Computed values

monoclinic VAu4 (space group C2/m); PBEsol; density of states within about 0.4 eV of the Fermi level 0.763 states/eV per atom; largest spin moment on one atom 2.022 μB [observed: VAu4 (I4/m): ordered moment = 1 μB (for V, pulsed-field magnetization)]